DFT results

Q: What does GGA-PBE give for magnesite (MgCO₃)?
A: The static dielectric constant κ is 7.0.
Experiment gives it a static permittivity of 8.1 (291 K, at 0.2 MHz).

Q: What does GGA-PBEsol give for the indium gallium aluminum oxide InGa₂AlO₆ [R3]?
A: The static dielectric constant κ is 13.7.

Q: What does GGA-PBE give for PbTiO3 [R3m] (on the lattice of BaTiO3)?
A: The static dielectric constant κ is 137.9.
In the lab, unstrained PbTiO3 (phase not stated) shows a static permittivity of 200 (approximate, ceramic with PbTiO3 main phase).

Task: estimate the GGA-PBE result for zinc-blende AlAs [F-43m] (-1.5% biaxial strain in the (001) plane).
Answer: static dielectric constant κ 11.4
In experiments on unstrained AlAs (zincblende, F-43m), the static permittivity is 10.06.

Task: estimate the GGA-PBEsol result for As1 Ga3 P2 [P3m1] (under an applied pressure of 4 GPa).
Answer: static dielectric constant κ 12.9

Task: estimate the DFT-LDA result for Cl1 Na3 O1 [Pm3̄m].
Answer: static dielectric constant κ 14.7

Task: estimate the GGA-PBEsol result for Al5P4As [Imm2] (-3% uniaxial strain along [100]) (remark: doubtful).
Answer: static dielectric constant κ 10.7

Task: estimate the GGA-PBEsol result for α-cristobalite-like CO2 [P41212] (-3.6% biaxial strain in the (001) plane, other dimensions held).
Answer: static dielectric constant κ 6.5
Experimentally, unstrained CO2 (Pa-3) has a static permittivity of 2.12 (polycrystal, 96% dense, time-domain reflectometry).

Q: What does GGA-PBE give for rhombohedral BaTiO₃ ([0001] axis strained by -1.5%, remaining dimensions unchanged) (remark: doubtful)?
A: The static dielectric constant κ is 37.8.
When unstrained BaTiO3 (trigonal, R3m) is measured, the static permittivity is 500 (173 to 203 K, approximate, below 1e8 Hz).

Task: estimate the r²SCAN result for marcasite-type OsP₂ (+0.8% uniaxial strain parallel to [010]) (remark: doubtful).
Answer: static dielectric constant κ 27.4

Q: What does PBE+D3 give for zinc-blende AlP [F-43m]?
A: The static dielectric constant κ is 10.3.
Experimentally, it has a static permittivity of 9.8 (300 K).

Q: What does GGA-PBE give for rock-salt NaF [Fm-3m]?
A: The static dielectric constant κ is 5.2.
Experimentally, it has a static permittivity of 5.1 (NaCl structure, single crystal, 298 K).

Q: What does GGA-PBE give for Mg2ZnO3 [Immm] (-2% biaxial strain in the (010) plane)?
A: The static dielectric constant κ is 14.9.

Q: What does r²SCAN give for cubic BSb?
A: The static dielectric constant κ is 11.4.

Q: What does DFT-LDA give for palmierite-type Sr₃P₂O₈ (biaxially strained by +1.6% in the (0001) plane, cell otherwise fixed)?
A: The static dielectric constant κ is 23.9.

Task: estimate the GGA-PBE result for zinc-blende CdS (under an applied pressure of 4 GPa) (remark: doubtful).
Answer: static dielectric constant κ 9.3
In the lab, CdS (hexagonal, P63mc) at ambient pressure shows a static permittivity of 9.1 (298 K).

Q: What does GGA-PBEsol give for C1 Mg3 Te1 [Pm3̄m] (biaxially strained by +2.4% in the (001) plane, cell otherwise fixed) (remark: doubtful)?
A: The static dielectric constant κ is 33.5.

Task: estimate the GGA-PBEsol result for ferroelectric LiTaO₃ [R3c].
Answer: static dielectric constant κ 40.9
Measurements on it find a static permittivity of 45 (single crystal).

Task: estimate the GGA-PBEsol result for the lithium indium oxide LiInO₂ [I4₁/amd].
Answer: static dielectric constant κ 22.8

Task: estimate the GGA-PBEsol result for rutile GeO2 [P42/mnm] (at 12 GPa).
Answer: static dielectric constant κ 12.4
In experiments on GeO2 (P42/mnm) at ambient pressure, the static permittivity is 14.5 (single crystal, in the basal plane, infrared reflectance).

Q: What does GGA-PBEsol give for NaNbO3 [R3c]?
A: The static dielectric constant κ is 52.5.
Experimentally, NaNbO3 (perovskite, Pbcm) has a static permittivity of 350.

Q: What does GGA-PBE give for the potassium bismuth telluride KBiTe₂ [R3̄m] ((0001)-plane biaxial strain: +1.6%) (remark: doubtful)?
A: The static dielectric constant κ is 38.0.

Task: estimate the GGA-PBEsol result for rutile TiO2 [P42/mnm] (-2% biaxial strain in the (001) plane).
Answer: static dielectric constant κ 230.4
As measured, unstrained TiO2 (rutile, P42/mnm) has a static permittivity of 114 (pigment).

Q: What does GGA-PBE give for 3R-AgAlO₂?
A: The static dielectric constant κ is 10.7.

Q: What does GGA-PBEsol give for rutile-type SiO₂ (-3% uniaxial strain parallel to [100])?
A: The static dielectric constant κ is 10.2.
As measured, unstrained SiO2 (amorphous) has a static permittivity of 3.9 (298 K).

Task: estimate the GGA-PBE result for Mg1 N2 Si1 [R3m] ((0001)-plane biaxial strain: -1.5%).
Answer: static dielectric constant κ 9.2
In the lab, unstrained Mg1 N2 Si1 (Pna21) shows a static permittivity of 9.5 (powder).

Q: What does GGA-PBEsol give for B1 Be2 F2 O3 Rb1 [R32] (same cell size and shape as KBe₂BO₃F₂)?
A: The static dielectric constant κ is 4.9.

Task: estimate the PBE+D3(BJ) result for CdI2-type MgBr₂.
Answer: static dielectric constant κ 6.2

Task: estimate the GGA-PBEsol result for Al3 As1 P2 [P3m1] ((0001)-plane biaxial strain: -3.6%).
Answer: static dielectric constant κ 10.7

Q: What does r²SCAN give for the scandium indium nitride Sc₂InN₃ [P3̄m1] ((101̄0)-plane biaxial strain: -2%)?
A: The static dielectric constant κ is 37.9.

Task: estimate the GGA-PBEsol result for 4H-ZnS [P6₃mc] (biaxially strained by +1.6% in the (0001) plane, cell otherwise fixed).
Answer: static dielectric constant κ 9.3
When unstrained ZnS (F-43m) is measured, the static permittivity is 8.9 (300 K, oscillator fit to infrared reflectivity).

Q: What does GGA-PBEsol give for the barium aluminum tantalum oxide Ba₂AlTaO₆ [Fm3̄m]?
A: The static dielectric constant κ is 22.9.